Calculations on alpha-cristobalite SiO₂ (+2.4% biaxial strain in the (001) plane, other dimensions held) with PET-MAD-S 1.6+D3(BJ) (machine-learned potential) yield an E(ε) − E(0) of 3.062 meV/atom and an average in-plane stress (tensile positive) of 1.432 GPa.
Calculations on cubic perovskite SnMgO₃ with LAK yield a cell volume per atom of 12.8 Å³ per atom.
Calculations on CuNiAl (I4mm, tetragonal) with MACE-MPA-0 (machine-learned potential) yield a cell volume per atom of 12.1 Å³ per atom.
With PBE+D2, we obtain for AgLi₇O₄ (P4̄3m, cubic) an orientationally averaged effective hole mass (harmonic average) of 1.819 m0.
Calculations on an ultrathin sheet of MgP₂ZrS₆ with DFT (PBE) yield a DOS at the Fermi level of 0.501 states/eV per atom.
Calculations on AlAgK₂Cl₆ (Fm3̄m, cubic) with DFT (PBE) (remark: doubtful) yield an orientationally averaged effective hole mass (harmonic average) of 1.024 m0.
With PBE+D3(BJ), we obtain for TiSiS2 (Pmm2) (+1% uniaxial strain along [100]) a cell volume per atom of 16.5 Å³ per atom.
With HSE06@PBE, we obtain for InBAsP (Pmn2₁, orthorhombic) (-2.4% biaxial strain in the (001) plane) a theoretical energy gap of 0.93 eV.
Calculations on NiTi₂ (Fd3̄m, cubic) (+2.4% uniaxial strain along [001]) with MEAM (force field) yield an E(ε) − E(0) of 3.314 meV/atom and a uniaxial stress (+ tensile, − compressive) of 2.946 GPa.
Calculations on TiAs (Fm3̄m, cubic) with PET-OMat-S (machine-learned potential) yield a total energy with respect to the P63/mmc structure of 96.19 meV/atom.
Calculations on an ultrathin sheet of Zr₂P₂ClBr (-2% biaxial strain in its plane) with PET-OMat-S (machine-learned potential) yield an E(ε) − E(0) of 3.571 meV/atom and a mean normal membrane stress (tension positive) of -1.264 N/m.
With DFT (PBEsol), we obtain for orthorhombic FeB₄ (at 7.5 GPa) a distance from Fe to its farthest first-shell neighbor of 2.211 angstrom and a (V − V0)/V0 of -2.482 %.
When unstrained Te (P3121) is measured, the band gap is 0.33 eV (0 K). Calculations on t-Te (+1% biaxial strain in the (0001) plane) with WC yield a theoretical energy gap of 0.22 eV.
With MS2, we obtain for NiCo₂Fe (P4/mmm, tetragonal) (+2% uniaxial strain along [100]) a theoretical energy gap of 0.00 eV.
With DFT (PBEsol), we obtain for Ga₈ScCa (C2/m, monoclinic) (+0.75% shear strain between [001] and [010]) an E(ε) − E(0) of 0.067 meV/atom and a shear stress of 0.161 GPa.
With DFT (PBEsol), we obtain for Cu3Au-type PtNi₃ a cell volume per atom of 11.7 Å³ per atom.
Calculations on NbSiC₂ (P3m1, trigonal) with SevenNet-0 (machine-learned potential) yield a cell volume per atom of 12.3 Å³ per atom.
Calculations on Sc₂GeSiO₇ (Cm, monoclinic) with DFT (PBEsol) yield an E_f of -2.93 eV atom⁻¹.
With DFT (PBEsol), we obtain for ε-SnCu₃ (Pmmn, orthorhombic) (+3.6% biaxial strain in the (001) plane, other dimensions held) (remark: doubtful) an E(ε) − E(0) of 28.24 meV/atom.
Calculations on AuIn3 (P63/mmc) (on the lattice of NiIn3) with DFT-LDA yield a theoretical energy gap of 0.00 eV.
In the lab, KI (Fm-3m) shows a volume of 44.09 Å³/atom (diffraction). Calculations on KI (Cmcm, orthorhombic) with PET-MAD-S 1.6 (machine-learned potential) yield a cell volume per atom of 41.5 Å³ per atom.
Calculations on Cr2O3 (R-3c) (at 10 GPa) with DFT-LDA yield a total magnetic moment per atom of 0.00 μB/atom.
With DFT (PBEsol), we obtain for GeSi₃O₈ (P312, trigonal) (P312 order with 50% unlike pairs) a mass density of 2.430 g/cc, an avg. NN distance rNN of 1.626 angstrom, a lattice constant a of 5.067 angstrom and a lattice parameter c of 17.51 angstrom.
Calculations on a sheet of IrO2 with r2SCAN meta-GGA yield an E_f of -0.62 eV atom⁻¹.
Calculations on ReSeTe (P6̄m2, hexagonal) with rev-vdW-DF2 yield a mass density of 9.539 g/cc, an avg. NN distance rNN of 2.621 angstrom, a lattice constant a of 3.465 angstrom, a lattice parameter c of 13.15 angstrom and an average distance from the Re site to its 6 nearest neighbors of 2.621 angstrom.
With vdW-DF-C09, we obtain for Ag6AlSb (Pmm2) a N(E) within ~0.2 eV of EF of 0.279 states/eV per atom.
With PBE+D3(BJ), we obtain for SnTiSe₄ (P3m1, trigonal) (+1% biaxial strain in the (0001) plane) a relative change in the (0001) interplanar spacing of -1.468 %.
With HSE06@PBE, we obtain for an ultrathin sheet of Sb₄Se₃Te₃ (+1.5% biaxial strain in its plane) a theoretical energy gap of 0.96 eV.
Calculations on BaPI (Cc, monoclinic) (+2.4% biaxial strain in the (010) plane) with DFT (PBE) yield an E(ε) − E(0) of 5.384 meV/atom and an average in-plane stress (tensile positive) of 0.964 GPa.
Calculations on ScCuCs₂Cl₆ (P3̄m1, trigonal) with DFT (PBE) yield a theoretical energy gap of 1.79 eV.
Calculations on Mg6SeTe5 (P3m1) (+1.8% shear strain between [1-100] and [0001]) with HSEsol yield a theoretical minimum direct band gap of 2.713 eV.
Calculations on an ultrathin sheet of GaInTe₂ with PBE+D3 yield an ionisation energy of 5.36 eV.